Pr9Sb5O5 (P4/n): theory against experiment

Volume. Calculations give 25.78 Å³/atom with r2SCAN+rVV10. Experiment gives 25.15 Å³/atom (296 K, diffraction).